{"compound": "ZrBrClF", "space_group": "P21/m", "method": "rev-vdW-DF2", "atomic volume [A^3/atom]": 25.2}
{"compound": "Co2Y3Ca", "space_group": "P3m1", "method": "r²SCAN", "atomic volume [A^3/atom]": 28.3}
{"compound": "Tl3PbCl5", "space_group": "P212121", "method": "r2SCAN+rVV10", "atomic volume [A^3/atom]": 28.6, "observed": "Tl3PbCl5 (P41): volume 29.56 Å³/atom (diffraction)"}
{"compound": "Ni2Co3Th", "space_group": "P6/mmm", "method": "r²SCAN", "atomic volume [A^3/atom]": 14.0}